Simulation summary

PBEsol predicts that ZnTe [No. 181] (+1.2% biaxial strain parallel to (11-20)) has a volume of 25.5 Å³ per atom. Experimentally, unstrained ZnTe (F-43m) has a volume of 28.22 Å³/atom (diffraction).
HSE06 predicts that NaHTe [No. 11] has a calculated band gap of 2.95 eV.